Computed values

LaScBiAlO6 (space group No. 146) / MACE-MPA-0 (machine-learned potential) / bulk modulus B_0: 135 GPa
Ag5Al (space group P2/m) / PET-MAD-S 1.6 (machine-learned potential) / V/N: 17 Å³/atom
ScCrFeCoO6 (space group No. 146) / PBEsol+U (remark: doubtful: it includes the strain energy of another functional's geometry) / E_mix (ref. Cr2FeCoO6 and Sc2FeCoO6, both R3): -59.08 meV per atom
GeSiP2, sheet / PBE+D3(BJ) / valence band maximum below the vacuum level: 5.7 eV
GaAlS3 (space group Cc), (010) surface, 6.4 Å film / PW91 (remark: doubtful: it includes the strain energy of another functional's geometry) / specific surface energy: 0.4 J/m²
α-quartz silica / RPBE (remark: doubtful: it includes the strain energy of another functional's geometry) / E_form: -2.5 eV atom⁻¹ [measured: formation enthalpy -910.94 kJ/mol, or -3.1471 eV/atom (alpha, 298 K)]
LaYGa2O6 (space group I-42m) / HSE06@PBE / calculated band gap E_g: 5.5 eV
1T'-tantalum ditelluride (space group No. 12), (010) surface, 5.4 Å thick layer / PBEsol / specific surface energy: 0.7 J/m²
PdNiGe (space group No. 31), (100) surface, 7.8 Å thick layer / r2SCAN / N(E) within ~0.2 eV of E_F: 0.607 states/eV per atom
Fe2Co4InAl (space group No. 166), Fe-site Cr, dopant: Cr, 12.5% / PBEsol / net magnetic moment of the simulation cell (spin only): 38.15 μ_B / highest spin magnetic moment among all atomic sites: 2.738 μ_B
W3MoS2Se6 (space group P3m1), neutral S-on-Se antisite (site 3 of 6), 36-atom cell / LDA / calculated maximum gap around the Fermi energy: 0.483 eV / calculated gap between the highest occupied and lowest unoccupied levels: 0.483 eV
silicon carbide (space group No. 194), (10-10) surface, 7.5 Å thick layer / MACE-MPA-0 (machine-learned potential) / specific surface energy: 1.7 J/m² [measured: SiC (hexagonal, P63mc): mean surface energy 3 J/m²]
lead(II) oxide (space group No. 129), 2D sheet, 4-layer-thick film / HSE06 / calculated smallest direct gap: 2.892 eV [measured: bulk PbO (P4/nmm): smallest direct gap 2.84 eV (300 K, optical absorption)]
Pb2STe (space group P3m1), (11-20) surface, 6.5 Å film / PBEsol / valence band maximum below the vacuum level: 4.6 eV
ε-iron monosilicide (space group No. 198), (001) surface, 8.8 Å thick layer / PBEsol (remark: doubtful) / work function φ: 4.6 eV
LaGe2TaO8 (space group No. 119) / r2SCAN+D3(BJ)-ATM / electron effective mass: 2.19 m₀
ThRh2Si2 (space group I4/mmm) / r2SCAN / V/N: 17 Å³/atom
WMo2, slab model of the (010) surface, ~9 Å thick ({110} of the parent cubic lattice), outermost Mo replaced by Re / LDA / N(E) within ~0.2 eV of E_F: 0.950 states/eV per atom
Mo3TlSe3 (space group No. 176), Tl-site Ag, 1/4 substitution / PBE+rVV10L / calculated gap between the highest occupied and lowest unoccupied levels: 0.000 eV
Ga4Te2SeS, sheet / revPBE+D3 (remark: doubtful) / electron affinity (EA): 3.4 eV
RbKTiCl6 (space group F-43m) / PBEsol / V/N: 26 Å³/atom
D023 ZrAl3 (space group I4/mmm), neutral Zr vacancy, 40-atom cell / LDA / N(E) within ~0.4 eV of E_F: 0.296 states/eV per atom
V2CSi (space group R-3m), N substituting for C, 14.3% N / LDA / N(E) within ~0.4 eV of E_F: 0.865 states/eV per atom
InGaTe2 (space group No. 166), Ga-site Sn, 1/7 substitution / PBE / energy of substitution: 0.1 eV
Zn3Al2S6 (space group No. 146) / r2SCAN+rVV10 / calculated maximum gap around the Fermi energy: 3.248 eV / calculated gap between the highest occupied and lowest unoccupied levels: 3.248 eV
SnGeSi2O8 (space group No. 35) / rSCAN (remark: doubtful: it includes the strain energy of another functional's geometry) / E_form: -2.3 eV atom⁻¹
SiGe (space group No. 11), Si-site Ga (next to 1 Ge and 3 Si), biaxial ε_∥ = -1.2% in (001) ({110} in cubic indices), 25% Ga / AM05 / calculated gap between the highest occupied and lowest unoccupied levels: 0.000 eV
Si2GeSn (space group No. 156), (11-20) surface, film thickness: 4.1 Å, termination: H / PBE / electron affinity (EA): 2.8 eV
SnSi2Ge3 (space group No. 156), neutral Li interstitial defect, 24-atom simulation cell / PBEsol / maximum host-atom displacement Δr_max: 0.078 Å
Ta5NbC3 (space group No. 1), neutral Ta monovacancy (site 2 of 5), 36-atom simulation cell / rev-vdW-DF2 / N(E) within ~0.4 eV of E_F: 0.427 states/eV per atom
InAl2N3 (space group No. 8), neutral Al monovacancy (site 2 of 4), 36-atom simulation cell / PBE / average displacement of first-nearest-neighbor atoms away from the defect site: 0.257 Å / maximum host-atom displacement Δr_max: 0.278 Å
lithium metaborate (space group No. 14), O-site Cl (4-fold site), 1/16 substitution / r2SCAN / net magnetic moment of the simulation cell (spin only): 1 μ_B / highest spin magnetic moment among all atomic sites: 0.279 μ_B